Calculated properties

crystal & space group & case & theory & remark & result & expt. \\
\hline
Y3Sc4N7 & R-3m & R-3m order with 14% unlike pairs & MACE-MPA-0+D3(BJ) (machine-learned potential) & - & configurational energy (R3m ordering taken as zero) 2.281 meV atom⁻¹ & - \\
sodium iron antimonide NaFe$_4$Sb$_{12}$ & Im$\bar{3}$, No. 204 & - & r²SCAN+rVV10 & - & DOS near E$_F$ (about ±0.4 eV) 0.386 states/eV per atom; spin polarization near the Fermi level -76.10 %; maximum local spin moment 1.120 μ_B & ordered moment = 0.25 μB (for Fe) \\
MoAlB MAB phase & Cmcm & at 15 GPa & rev-vdW-DF2 & - & DOS near E$_F$ (about ±0.2 eV) 0.221 states/eV per atom & - \\
PbBr2 & - & sheet & PBE0@PBE & - & computed lowest direct bandgap 4.801 eV & - \\
cubic SrZrO3 & Pm-3m & - & GGA-PBEsol & - & average electron effective mass 0.49 m_e & - \\
Cd$_6$S$_2$Se$_3$Te & P3m1, No. 156 & - & r²SCAN & - & formation enthalpy -0.71 eV/atom & - \\
VSeTe & P$\bar{3}$m1, No. 164 & P$\bar{3}$m1 ordered phase, 10% dissimilar pairs & LDA & - & mean atomic volume 21.8 Å^3/atom & - \\
magnesium lead zinc selenide MgPb$_2$Zn$_3$Se$_6$ & P31m, No. 157 & with the lattice vectors of MgCd$_2$Zn$_3$Se$_6$ & LDA & - & average nearest-neighbor distance 2.433 angstrom; average Pb-site bond length (4 nearest neighbors) 2.777 angstrom & - \\
CsTlNb2O7 & P4/mmm & on the lattice of CsBiNb2O7 & GGA-PBE & doubtful & DOS near E$_F$ (about ±0.4 eV) 0.283 states/eV per atom & - \\
nickel niobium oxide NiNbO$_4$ & Immm, No. 71 & with the lattice vectors of FeNbO$_4$ & GGA-PBE & - & DOS near E$_F$ (about ±0.4 eV) 0.427 states/eV per atom; maximum local spin moment 0.774 μ_B & - \\
Co-Cu compound Co$_2$Cu$_3$ & R$\bar{3}$m, No. 166 & (0001) biaxial strain, ε = +3% & LAK & - & magnetic moment 0.73 Bohr magnetons per atom & - \\
NbSSe & P$\bar{6}$m2, No. 187 & P$\bar{6}$m2 ordered phase, 30% dissimilar pairs & LDA & - & computed band gap 0.00 eV & - \\
In$_5$PSb$_4$ & R3m, No. 160 & - & PET-OMat-S (machine-learned potential) & - & mean atomic volume 34.5 Å^3/atom & - \\
Ge$_5$SiN$_8$ & F$\bar{4}$3m, No. 216 & (111) biaxial strain, ε = +1% & GGA-PBE & - & strain energy E$_s$ 3.331 meV atom⁻¹; average in-plane stress (tensile positive) 5.474 GPa & - \\
Ga$_2$AlPAs$_2$ & P3m1, No. 156 & - & HSE & - & computed band gap 1.87 eV & - \\
GaVC2 & P63mc & - & GGA-PBE & - & computed band gap 0.46 eV & - \\
Ta3Al5 & Pmmm & - & GGA-PBE & - & longest center-to-vertex distance in the Ta coordination polyhedron 3.015 angstrom & - \\
SnCl3 & P-31m & - & rVV10 & doubtful: it includes the strain energy of another functional's geometry & formation enthalpy -1.04 eV/atom & - \\
K2BaSi4 & Ima2 & - & GLLB-SC & - & computed band gap 2.35 eV & - \\
stannic sulfide & - & 2D sheet & HSEsol & - & computed band gap 2.65 eV & - \\
WMo3Si8 & C2/m & -0.8% biaxial strain in the (001) plane & r²SCAN & - & lattice constant a 8.380 angstrom; cell parameter along the b axis 3.180 angstrom; c-axis length 12.43 angstrom; mass density 7.286 g cm⁻³; average nearest-neighbor distance 2.572 angstrom; smallest first-neighbour distance of silicon 2.561 angstrom & - \\
GeSi$_4$C$_7$ & P$\bar{6}$, No. 174 & [11$\bar{2}$0], [1$\bar{1}$00] shear strain component = +1.5% & HSE06@PBE & - & computed band gap 0.78 eV & - \\
LiC & Immm & -2.4% biaxial strain in the (001) plane & GGA-PBEsol & without LO-TO splitting & highest Γ-point phonon frequency 1905 1/cm & unstrained LiC (Immm): highest zone-centre phonon = 1872 cm⁻¹ (powder, Raman at room temperature) \\
BeCd2ZnSe4 & Pmm2 & - & LDA & - & computed lowest direct bandgap 0.958 eV & - \\
indium gallium aluminum phosphide In$_2$GaAl$_2$P$_5$ & R3m, No. 160 & (10$\bar{1}$0) biaxial strain, ε = -0.5% & GGA-PBEsol & - & computed band gap 1.05 eV & - \\
NiAs-type PtBi & P63/mmc & - & PBEsol+SOC & - & computed band gap 0.00 eV & band gap = 0 eV (B8_1, a metal, no gap) \\
Lu3NiGa10 & Cm & - & GGA-PBE & - & magnetic moment 0.00 Bohr magnetons per atom & - \\
InAlPAs & Pm, No. 6 & - & GGA-PBEsol & - & mean atomic volume 24.0 Å^3/atom & - \\
PbSiGe$_2$ & P3m1, No. 156 & (0001) biaxial strain, ε = -0.75% & PET-MAD-S 1.6 (machine-learned potential) & - & strain energy E$_s$ 1.075 meV atom⁻¹; average in-plane stress (tensile positive) -0.871 GPa & - \\
WMoO6 & P4mm & - & WC & - & formation enthalpy -2.08 eV/atom & - \\
Ti$_4$CN$_3$ & P4/mmm, No. 123 & +2% axial strain in the [001] direction & GGA-PBE & - & lattice constant a 3.007 angstrom; c-axis length 8.717 angstrom; mass density 5.172 g cm⁻³; average nearest-neighbor distance 2.127 angstrom; smallest first-neighbour distance of nitrogen 2.126 angstrom; longest center-to-vertex distance in the N coordination polyhedron 2.206 angstrom & - \\
MoWS$_2$Te$_2$ & P$\bar{6}$m2, No. 187 & (0001)-plane biaxial strain: +1.5%, cell clamped out of plane & MACE-MPA-0+D3(BJ) (machine-learned potential) & - & lowest zone-centre optic mode frequency (negative when imaginary) 15.62 1/cm & - \\